Simulation summary

Formula & Space group & Case & measured & Theory & Volume [Å³/atom] \\
\hline
CdFeRhSc & F-43m & - & - & DFT (PBEsol) & 15.6 \\
Zn$_{2}$Cd$_{2}$MgO$_{5}$ & R3m & +2% biaxial strain in the (10-10) plane & - & optPBE-vdW & 14.4 \\
GaTa$_{3}$ & Pm-3n & - & - & DFT (PBEsol) & 16.9 \\
chalcopyrite GaCuSe$_{2}$ & I-42d & at 2 GPa & GaCuSe2 (I-42d) at ambient pressure: volume 21.76 Å³/atom (293 K, diffraction) & DFT (PBEsol) & 20.9 \\